DFT results

| formula | space group | method | result | lab value |
|---|---|---|---|---|
| Hf2NbMn3 | R-3m | r2SCAN | elastic tensor component C13 57.91 GPa; elastic tensor component C33 249.9 GPa; elastic tensor component C44 47.53 GPa; maximum site-projected spin moment 2.428 Bohr magnetons; Poisson's ratio νH in the Hill approximation 0.255; polycrystalline longitudinal sound velocity 4.526 km s⁻¹ | - |
| La2O3 | Pnma | HSE06 | V/N 15.8 Å³/atom | La2O3 (Ia-3): volume = 18.62 Å³/atom (diffraction) |